First-principles data

compound  symmetry  experimental value  functional  result
MgIn2S4  P-42m  -  PET-MAD-S 1.6 (machine-learned potential)  Voigt–Reuss–Hill shear modulus 18.71 GPa; Young's modulus (Voigt–Reuss–Hill average) 48.39 GPa; second-order elastic constant C$_{11}$ 54.07 GPa; second-order elastic constant C$_{12}$ 37.79 GPa; second-order elastic constant C$_{13}$ 29.66 GPa; second-order elastic constant C$_{33}$ 50.41 GPa
Zn$_{4}$AgHf  P4/mmm  -  PET-MAD-S 1.6 (machine-learned potential)  Voigt–Reuss–Hill shear modulus 36.59 GPa; Young's modulus (Voigt–Reuss–Hill average) 97.36 GPa; second-order elastic constant C$_{11}$ 119.3 GPa; second-order elastic constant C$_{12}$ 88.40 GPa; second-order elastic constant C$_{13}$ 82.05 GPa; second-order elastic constant C$_{33}$ 117.9 GPa
CdZn3S3Te  Cm  -  PET-OMAD-S (machine-learned potential)  Voigt–Reuss–Hill shear modulus 25.89 GPa; Young's modulus (Voigt–Reuss–Hill average) 67.93 GPa; polycrystalline Poisson's ratio ν (Hill average) 0.312; longitudinal sound speed in the polycrystalline material 4.399 km/s; polycrystalline transverse sound velocity 2.300 km/s; elastic-constant Debye temperature T$_{D}$ 271.1 K
ZnRhSc$_{2}$  Fm$\bar{3}$m  -  PET-OMAD-S (machine-learned potential)  Voigt–Reuss–Hill shear modulus 41.16 GPa; Young's modulus (Voigt–Reuss–Hill average) 110.0 GPa; second-order elastic constant C$_{11}$ 149.8 GPa; second-order elastic constant C$_{12}$ 92.34 GPa; second-order elastic constant C$_{44}$ 52.37 GPa; polycrystalline Poisson's ratio ν (Hill average) 0.336
Mg$_{5}$CaSb$_{4}$  P$\bar{3}$m1  -  PET-MAD-S 1.6 (machine-learned potential)  Voigt–Reuss–Hill shear modulus 20.68 GPa; Young's modulus (Voigt–Reuss–Hill average) 53.34 GPa; second-order elastic constant C$_{11}$ 75.14 GPa; second-order elastic constant C$_{12}$ 36.79 GPa; second-order elastic constant C$_{13}$ 21.11 GPa; second-order elastic constant C$_{33}$ 73.56 GPa
CuLaO$_{2}$  P6$_{3}$/mmc  -  SevenNet-l3i5 (machine-learned potential)  Voigt–Reuss–Hill shear modulus 24.68 GPa; Young's modulus (Voigt–Reuss–Hill average) 68.70 GPa; second-order elastic constant C$_{11}$ 146.2 GPa; second-order elastic constant C$_{12}$ 68.16 GPa; second-order elastic constant C$_{13}$ 82.37 GPa; second-order elastic constant C$_{33}$ 217.6 GPa
Ti$_{2}$Zr$_{2}$AsSb  I4mm  -  PET-OMAD-S (machine-learned potential)  Voigt–Reuss–Hill shear modulus 48.58 GPa; Young's modulus (Voigt–Reuss–Hill average) 128.4 GPa; second-order elastic constant C$_{11}$ 154.2 GPa; second-order elastic constant C$_{12}$ 113.4 GPa; second-order elastic constant C$_{13}$ 85.35 GPa; second-order elastic constant C$_{33}$ 203.2 GPa
AuNaK$_{2}$O  P4/mmm  -  MACE-MPA-0 (machine-learned potential)  Voigt–Reuss–Hill shear modulus 14.32 GPa; Young's modulus (Voigt–Reuss–Hill average) 35.89 GPa; second-order elastic constant C$_{11}$ 41.35 GPa; second-order elastic constant C$_{12}$ 7.08 GPa; second-order elastic constant C$_{13}$ 16.72 GPa; second-order elastic constant C$_{33}$ 63.07 GPa
Zn$_{3}$Cd$_{2}$MgSe$_{6}$  Cm  -  MACE-MPA-0+D3(BJ) (machine-learned potential)  Voigt–Reuss–Hill shear modulus 18.04 GPa; Young's modulus (Voigt–Reuss–Hill average) 48.65 GPa; polycrystalline Poisson's ratio ν (Hill average) 0.348; longitudinal sound speed in the polycrystalline material 3.922 km/s; polycrystalline transverse sound velocity 1.893 km/s; elastic-constant Debye temperature T$_{D}$ 215.9 K
PdAuSrSi$_{2}$  I$\bar{4}$m2  -  PET-OMAD-S (machine-learned potential)  Voigt–Reuss–Hill shear modulus 47.74 GPa; Young's modulus (Voigt–Reuss–Hill average) 123.4 GPa; second-order elastic constant C$_{11}$ 162.1 GPa; second-order elastic constant C$_{12}$ 50.95 GPa; second-order elastic constant C$_{13}$ 76.14 GPa; second-order elastic constant C$_{33}$ 161.4 GPa
M-yttrium tantalate  C2/c  YTaO4 (P2/c): Young's modulus 182 GPa (film, nanoindentation)  PET-OMAD-S (machine-learned potential)  Voigt–Reuss–Hill shear modulus 76.53 GPa; Young's modulus (Voigt–Reuss–Hill average) 197.9 GPa; polycrystalline Poisson's ratio ν (Hill average) 0.293; longitudinal sound speed in the polycrystalline material 5.845 km/s; polycrystalline transverse sound velocity 3.163 km/s; elastic-constant Debye temperature T$_{D}$ 458.0 K
Mg$_{2}$BaP$_{2}$O$_{8}$  R$\bar{3}$  -  PET-OMat-S+D3(BJ) (machine-learned potential)  Voigt–Reuss–Hill shear modulus 57.71 GPa; Young's modulus (Voigt–Reuss–Hill average) 139.3 GPa; second-order elastic constant C$_{11}$ 207.9 GPa; second-order elastic constant C$_{12}$ 61.68 GPa; second-order elastic constant C$_{13}$ 38.36 GPa; second-order elastic constant C$_{33}$ 89.48 GPa
Bi2AsSe2  C2/m  -  SevenNet-l3i5 (machine-learned potential)  Voigt–Reuss–Hill shear modulus 8.47 GPa; Young's modulus (Voigt–Reuss–Hill average) 22.12 GPa; highest zone-center phonon frequency of the computed cell 218.9 1/cm; polycrystalline Poisson's ratio ν (Hill average) 0.305; longitudinal sound speed in the polycrystalline material 2.034 km/s; polycrystalline transverse sound velocity 1.076 km/s
AlIn$_{3}$Sc$_{3}$N$_{7}$  R3m  -  PET-OMAD-S (machine-learned potential)  Voigt–Reuss–Hill shear modulus 110.8 GPa; Young's modulus (Voigt–Reuss–Hill average) 279.8 GPa; second-order elastic constant C$_{11}$ 366.1 GPa; second-order elastic constant C$_{12}$ 128.6 GPa; second-order elastic constant C$_{13}$ 100.3 GPa; second-order elastic constant C$_{33}$ 377.2 GPa
NiPt$_{5}$Si$_{3}$  Amm2  -  PET-OMat-S (machine-learned potential)  Voigt–Reuss–Hill shear modulus 39.60 GPa; Young's modulus (Voigt–Reuss–Hill average) 111.2 GPa; polycrystalline Poisson's ratio ν (Hill average) 0.404; longitudinal sound speed in the polycrystalline material 4.119 km/s; polycrystalline transverse sound velocity 1.656 km/s; elastic-constant Debye temperature T$_{D}$ 230.1 K
Ba2TlInSb2  Cm  -  PET-OMat-S+D3(BJ) (machine-learned potential)  Voigt–Reuss–Hill shear modulus 15.54 GPa; Young's modulus (Voigt–Reuss–Hill average) 39.65 GPa; highest zone-center phonon frequency of the computed cell 139.6 1/cm; energy relative to the composition-weighted average of BaTlSb and BaInSb in their P63mc forms 4.993 meV atom⁻¹; polycrystalline Poisson's ratio ν (Hill average) 0.276; longitudinal sound speed in the polycrystalline material 2.857 km/s